{"compound": "BaCu4Se3", "space_group": "Cmcm", "method": "r2SCANh", "volume [Å³ per atom]": 20.1}
{"compound": "orthorhombic Ge4Pd9Rb3Si2", "space_group": "Imma", "method": "r2SCAN", "volume [Å³ per atom]": 19.1}
{"compound": "tetragonal N4Pa3Y", "space_group": "P4/nmm", "method": "r2SCAN", "volume [Å³ per atom]": 15.0}
{"compound": "rhombohedral GaSeSi", "space_group": "R-3m", "method": "r2SCAN+rVV10", "volume [Å³ per atom]": 23.2}
{"compound": "Ti2Mo2N5", "space_group": "C2/m", "method": "r2SCAN", "volume [Å³ per atom]": 10.2}
{"compound": "tetragonal Bi4Pb3Pt3", "space_group": "P4/m", "method": "r2SCAN", "volume [Å³ per atom]": 26.3}
{"compound": "YFeB4", "space_group": "Pbam", "method": "r2SCAN", "volume [Å³ per atom]": 9.6}
{"compound": "rhombohedral O6TiY3", "space_group": "R-3", "method": "r2SCAN+U", "volume [Å³ per atom]": 13.8}
{"compound": "tetragonal CuGaSiTe4", "space_group": "I-4", "method": "r2SCAN+rVV10", "volume [Å³ per atom]": 28.4}
{"compound": "tetragonal CoO2", "space_group": "I41/amd", "experiment": "CoO2 (Cm): volume = 10.12 Å³/atom (diffraction)", "method": "r2SCAN+U", "volume [Å³ per atom]": 10.2}
{"compound": "tetragonal ordered Sn0.25Ge0.5Si0.25", "space_group": "I-42d", "method": "PBEsol", "volume [Å³ per atom]": 24.5}
{"compound": "monoclinic K2SSe3ZnZr", "space_group": "Cm", "method": "r2SCAN+rVV10", "volume [Å³ per atom]": 25.3}